DFT results

## YInAl₂N₄ (space group #25)
PET-MAD-S 1.6+D3(BJ) (machine-learned potential) results
formation energy per atom: -1.10 eV/atom

## GeSi₃ (space group #156)
GFN1-xTB (tight binding) results
remark: without LO-TO splitting
top zone-centre optical mode: 445 cm-1
experiment: Si0.75Ge0.25 (diamond-type random alloy, Fd-3m): highest zone-centre phonon 502 cm⁻¹ (film, 300 K, Raman scattering)

## AsGaAlSb₃ (space group #44)
DFT-PBEsol results
volume: 28.8 Å3/atom

## Co₂₀Zn₃C₆ (space group #225)
DFT-PBE results
lattice parameter a: 10.36 angstrom

## Hf₂TiO₆ (space group #164), at 20 gigapascals
PBE0 results
calculated band gap: 4.41 eV

## Ge₂Si (space group #44)
DFT-PBE results
formation energy per atom: 0.02 eV/atom

## γ-Sn₃N₄
DFT (r2SCAN) results
calculated density: 7.396 g/cm³
mean NN distance: 2.123 angstrom
lattice parameter a: 9.046 angstrom
mean radius of the first coordination shell around the tin site: 2.162 angstrom
experiment: density 7.42 g/cm³ (γ, spinel), a = 9.037 Å (γ, spinel)

## NaLuS₂ (space group #166), uniaxially strained by +4.5% along [11̄00]
PET-MAD-S 1.6+D3(BJ) (machine-learned potential) results
E(ε) − E(0): 13.88 meV atom⁻¹
stress along the uniaxial loading direction (positive for tension): 4.672 GPa